Task: estimate the PBE+D3(BJ) result for an atomically thin sheet of ordered GaTe$_{0.25}$Se$_{0.75}$ [Cm] (1 layer thick) (remark: doubtful).
Answer: CBM depth below vacuum 4.00 eV

Task: estimate the HSEsol result for an atomically thin sheet of GeP.
Answer: CBM depth below vacuum 3.79 eV

Q: What does PBE+D3 give for the (11-20) surface of CdMgSTe [P3m1] (8.6 Å film)?
A: The CBM depth below vacuum is 3.59 eV.

Task: estimate the GGA-PBEsol result for the (100) surface of InGaS2 [Pmn21] (3.8 Å film).
Answer: CBM depth below vacuum 4.56 eV

Q: What does GGA-PBE give for a (11$\bar{2}$0) slab of Ga$_2$AlAs$_3$ [P3m1] (film thickness 8.1 Å)?
A: The CBM depth below vacuum is 3.99 eV.

Q: What does GGA-PBEsol give for a (11$\bar{2}$0) slab of CuPt-type In$_{0.5}$Al$_{0.5}$P (film thickness 8.0 Å)?
A: The CBM depth below vacuum is 4.18 eV.

Q: What does r2SCAN+D4 give for an atomically thin sheet of Bi$_2$InSbS$_2$Te$_4$ [Pm] (2L) (remark: doubtful)?
A: The CBM depth below vacuum is 4.36 eV.

Task: estimate the r²SCAN result for the (010) surface of ScAlN2 [Pna21] (3.4 Å film).
Answer: CBM depth below vacuum 1.97 eV

Q: What does r²SCAN give for an atomically thin sheet of MoSeTe (remark: doubtful)?
A: The CBM depth below vacuum is 3.85 eV.

Task: estimate the GGA-PBEsol result for a (101) slab of β-Cu$_2$HgI$_4$ [I$\bar{4}$2m] (film thickness 16.2 Å).
Answer: CBM depth below vacuum 4.30 eV

Task: estimate the HSE06@PBE result for a (110) slab of ZnSe (film thickness 6.0 Å).
Answer: CBM depth below vacuum 3.44 eV
Experiment gives it an electron affinity of 4.12 eV ((110) face, photoemission ionisation energy minus band gap).

Task: estimate the RPBE result for the (100) surface of Sr2HfSnO6 [I4/m] (11.3 Å film).
Answer: CBM depth below vacuum 2.64 eV

Task: estimate the HSE06@PBE result for a (110) slab of ordered PbTe$_{0.5}$S$_{0.5}$ [P4/mmm] (film thickness 12.6 Å).
Answer: CBM depth below vacuum 3.79 eV

Q: What does r²SCAN give for the (010) surface of In5P2AsSb2 [Cm] (4.4 Å film)?
A: The CBM depth below vacuum is 3.53 eV.

Task: estimate the GGA-PBE result for a (010) thin film of Ta$_2$O$_5$ (thickness ≈ 13 Å).
Answer: CBM depth below vacuum 4.64 eV

Task: estimate the PBE+D3(BJ) result for a (010) slab of MgGeP$_2$ [Pna2$_1$] (film thickness 4.1 Å).
Answer: CBM depth below vacuum 3.97 eV

Task: estimate the HSE result for a (11$\bar{2}$0) thin film of ordered GaP$_{0.5}$Sb$_{0.5}$ (t$_{film}$ ≈ 8 Å, surface ∥ parent {110}_cubic, outermost Sb → Bi).
Answer: CBM depth below vacuum 3.51 eV

Task: estimate the PBE+D3(BJ) result for an atomically thin sheet of ordered InSe$_{0.5}$S$_{0.5}$ [P6$_3$mc] (1 layer thick) (remark: doubtful).
Answer: CBM depth below vacuum 4.36 eV

Q: What does PW91 give for a sheet of HfPtS4?
A: The CBM depth below vacuum is 4.88 eV.

Q: What does HSE06@PBE give for a (001) slab of ordered Ge$_{0.5}$Si$_{0.5}$O$_2$ [P2$_1$/c] (film thickness 7.1 Å)?
A: The CBM depth below vacuum is 3.67 eV.

Task: estimate the GGA-PBE result for a (110) slab of LiF (film thickness 10.1 Å).
Answer: CBM depth below vacuum 1.09 eV
In experiments on LiF (Fm-3m), the electron affinity is 1 eV (nanostructure, 15 nm nanocrystalline film on Si(001), not epitaxial, (e).

Task: estimate the PBE0@PBE result for a (110) thin film of AlAs (~12 Å thick, outermost As replaced by P).
Answer: CBM depth below vacuum 3.82 eV

Task: estimate the PBE+D3(BJ) result for an atomically thin sheet of ScSbSeTe$_2$ [Cm] (2L).
Answer: CBM depth below vacuum 4.61 eV

Task: estimate the GGA-PBE result for a (100) slab of ordered In$_{0.75}$Ga$_{0.25}$Te [I$\bar{4}$2m] (film thickness 8.2 Å).
Answer: CBM depth below vacuum 4.28 eV

Task: estimate the GGA-PBEsol result for a (11$\bar{2}$0) slab of ordered Hg$_{0.4}$Zn$_{0.6}$S$_{0.8}$Se$_{0.2}$ [R3m] (film thickness 5.9 Å).
Answer: CBM depth below vacuum 4.19 eV

Q: What does DFT-LDA give for an atomically thin sheet of GeSb$_2$Se$_2$Te$_2$ (remark: doubtful)?
A: The CBM depth below vacuum is 5.82 eV.

Task: estimate the GGA-PBEsol result for a (110) slab of ZnTe (film thickness 17.3 Å).
Answer: CBM depth below vacuum 3.57 eV
When ZnTe (cubic, F-43m) is measured, the electron affinity is 3.5 eV.

Task: estimate the rev-vdW-DF2 result for the (100) surface of BaClBr [P4/nmm] (7.4 Å film).
Answer: CBM depth below vacuum 2.71 eV

Q: What does RPBE give for a (11$\bar{2}$0) thin film of InN (~7 Å thick, outermost In replaced by Ga)?
A: The CBM depth below vacuum is 4.70 eV.

Task: estimate the r²SCAN result for the (11-20) surface of Co2AsI [P-6m2] (5.4 Å film).
Answer: CBM depth below vacuum 4.91 eV

Q: What does rev-vdW-DF2 give for an atomically thin sheet of ordered GeSe$_{0.5}$Te$_{0.5}$ [P2$_1$/m] (1 layer thick)?
A: The CBM depth below vacuum is 3.55 eV.

Q: What does GGA-PBEsol give for a (010) slab of ordered PbSe$_{0.5}$Te$_{0.5}$ [Pmc2$_1$] (film thickness 15.0 Å)?
A: The CBM depth below vacuum is 3.46 eV.